First-principles data

Crystal, Space group, System, Functional, Remark, Result, experiment
In4N3P, P-43m, -, r²SCAN, -, density 6.194 g/cm³; mean distance to the nearest neighbour 2.239 Å; lattice constant a 5.225 Å; mean distance from the In site to its 4 nearest neighbours 2.267 Å, -
BiSb3Te6, -, "two-dimensional crystal, strained +2% along both in-plane axes", HSE06@PBE, "doubtful: the k-points may have missed a band edge, or a crossing of bands", calculated band gap 0.96 eV, -
monoclinic FeCoPd2B4, Pm, -, SevenNet-l3i5 (machine-learned potential), doubtful: it relaxed to a cell whose proportions differ from the given one's by over 8%, bulk modulus 247 GPa, -
orthorhombic CsNa5S6, Amm2, -, LDA, -, energy of formation -0.89 eV per atom, -
orthorhombic Hf2TiSnO8, Immm, "+1.5% [010] uniaxial strain, lateral dimensions fixed", rSCAN, -, calculated band gap 2.27 eV, -
monoclinic lanthanum scandate (LaScO3), C2/m, -, rSCAN, doubtful: it includes the strain energy of another functional's geometry, energy of formation -3.79 eV per atom, -
trigonal ordered HgGaS0.5Se1.5, P3m1, -, PBE+D4, doubtful: it includes the strain energy of another functional's geometry, energy of formation -0.17 eV per atom, -
hexagonal mercuric sulfide (HgS), P6_3mc, -, LDA, without LO-TO splitting, top optical phonon 296 cm⁻¹, HgS (P3121): highest zone-centre phonon = 342 cm⁻¹ (Raman and infrared spectroscopy)
Mg2CdZnTe4, P3m1, P3m1 order with 10% unlike pairs, PBEsol, -, energy relative to the P3m1 order with 20% unlike pairs -0.755 meV/atom, -
tetragonal BaPbTi2O6, P4/mmm, at the lattice parameters of BaPbZr2O6, mBJ, doubtful, hole mass (harmonic mean over directions) 2.216 m_e, -
B20-type manganese monogermanide, -, (001) plane strained biaxially by -0.75%, MACE-MPA-0 (machine-learned potential), -, "energy relative to the unstrained cell 1.226 meV/atom; mean in-plane stress, positive in tension -1.971 GPa", -
trigonal GeSi3C3Sn, P3m1, -, LDA, -, density of states within about 0.2 eV of the Fermi level 0.166 states/eV per atom, -
rhombohedral Mg2AsBr, R3m, -, HSE06, -, calculated band gap 0.82 eV, -
tetragonal SrCu2S2, I4/mmm, -, PBE0, -, calculated smallest direct gap 2.873 eV, -
orthorhombic TaMoIr3Co3, Amm2, (010) plane strained biaxially by +1.5%, PBE, -, density of states within about 0.2 eV of the Fermi level 0.747 states/eV per atom, -
monoclinic zirconium dioxide, -, -, PBE, -, energy of formation -3.43 eV per atom, formation enthalpy = -1101 kJ/mol (at 298.15 K)
cubic WRe, Pm-3m, at p = 16 GPa, PBEsol, -, volume 14.5 Å³ per atom, -
NbMoS4, P-6m2, "+3% biaxial strain in the (0001) plane, other dimensions held", GFN1-xTB (tight binding), -, "density of states at the Fermi level 1.089 states/eV per atom; energy relative to the unstrained cell 15.91 meV/atom; mean in-plane stress, positive in tension 4.602 GPa", -
rhombohedral CoCu, R-3m, under uniaxial strain of +1.5% in the [11-20] direction, MEAM (force field), -, volume 11.7 Å³ per atom, -
trigonal Bi2AlN3, P-3m1, at p = 3 GPa, PBEsol, -, lowest optical phonon at the zone centre (negative if imaginary) 62.59 cm⁻¹, -
triclinic ordered In0.5Al0.5As0.75P0.25, P1, -, PBE, -, energy relative to the Fmm2 order 0.772 meV/atom, -
Mn2NiAuSb2, R3m, at 4 GPa, PBEsol, -, density of states within about 0.2 eV of the Fermi level 0.320 states/eV per atom; spin polarisation near the Fermi level 10.21 %; largest spin moment on one atom 3.800 μB, -
tetragonal Pb2TiSnO6, P4/mmm, -, PBE, -, lattice constant a 5.706 Å; lattice constant c 4.059 Å; density 8.506 g/cm³; mean distance to the nearest neighbour 2.164 Å, -
tetragonal Cu2HgSiSe4, I-4, at p = 2 GPa, PET-OMat-S (machine-learned potential), -, volume 22.6 Å³ per atom, -